Simulation summary

Calculations on RbSbZn (P-6m2, #187) with r2SCAN yield a harmonic mean of the directional hole effective masses of 0.140 m₀.
Calculations on F5ScSr (P-1, #2) (with the lattice vectors of SrAuF5) with HISS yield a calculated bandgap of 7.24 eV.
With DSH, we obtain for Cd3S4Zn (I-42m, #121) a calculated minimum direct band gap of 2.817 eV.
With PBEsol, we obtain for N6Ta2VZr3 (P-6m2, #187) a calculated bandgap of 0.00 eV.
Calculations on GeNb3C3Sn (Pmm2) (+1.5% biaxial strain in the (001) plane) with r2SCAN+rVV10 yield a minimum optical phonon frequency ω_min at the Γ point (imaginary modes negative) of 43.84 1/cm.
Calculations on NiV2 (Fmmm, #69) (-1% equibiaxial strain in (010)) with PBEsol yield a cell volume per atom of 11.8 Å³/atom.
With AM05, we obtain for Cd2KNa2RbTe4 (C222, #21) (remark: doubtful: it includes the strain energy of another functional's geometry) a mixing enthalpy with respect to I-4m2 RbNaCdTe2 and I-4m2 KNaCdTe2 of 0.488 meV per atom.
Calculations on AgAu3Ta4Zr4 (I4mm, #107) with r2SCAN yield a cell volume per atom of 19.2 Å³/atom.
In the lab, unstrained Mo2GaC (P63/mmc) shows a band gap of 0 eV (a metal, no gap). Calculations on Mo2GaC (R-3m) (on the lattice of Cr2GaC) with HSE06 yield a calculated bandgap of 0.00 eV.
Calculations on SnGeSi6 (P-42m) with PET-OMAD-S (machine-learned potential) yield a minimum optical phonon frequency ω_min at the Γ point (imaginary modes negative) of 72.19 1/cm.
With HSE06, we obtain for Cu2MgSc (P6_3/mmc, #194) a calculated bandgap of 0.00 eV.
Calculations on MoRh2Ti3 (P4/mmm, #123) with r2SCAN yield a heat of formation of -0.65 eV atom⁻¹.